Computed values

Q: What does hybrid DFT (HSE06) give for Y3Au4As4 (Immm)?
A: The computed band gap is 0.0 eV.

Q: What does DFT (LDA) give for C<sub>6</sub>H<sub>2</sub>B<sub>2</sub>Cl<sub>2</sub>Se<sub>4</sub> (P-1)?
A: The computed band gap is 2.8 eV.

Q: What does RS-DDH give for RbBaP (F-43m)?
A: The computed band gap is 1.8 eV.

Task: estimate the HSE06+D3(BJ) result for delta-GaSe (P6<sub>3</sub>mc) (shear strain of +3% between the [1-100] and [11-20] directions).
Answer: computed band gap 1.8 eV
Experiment gives GaSe (P63mc) a band gap of 2.3 eV (film, 3 layers, 77 K, scanning tunnelling spectroscopy).